DFT results

r2SCAN meta-GGA run on Cu2Mo3Se4 in P-1 finished: V/N = 19.6 Å3/atom [expt.: volume = 18.30 Å³/atom (173 K, diffraction)]
r2SCAN meta-GGA run on Pt5Cu6 in P1 finished: incompressibility = 208 GPa